Calculated properties

Q: What does GGA-PBE give for wurtzite ZnSe [P6_3mc]?
A: The cell volume per atom is 24 A^3/atom.
When it is measured, the volume is 22.39 Å³/atom (diffraction).

Task: estimate the CHGNet 0.3.0 (machine-learned potential) result for BaYCuCoO5 [P4mm] ([100] axis strained uniaxially by +2%).
Answer: cell volume per atom 13 A^3/atom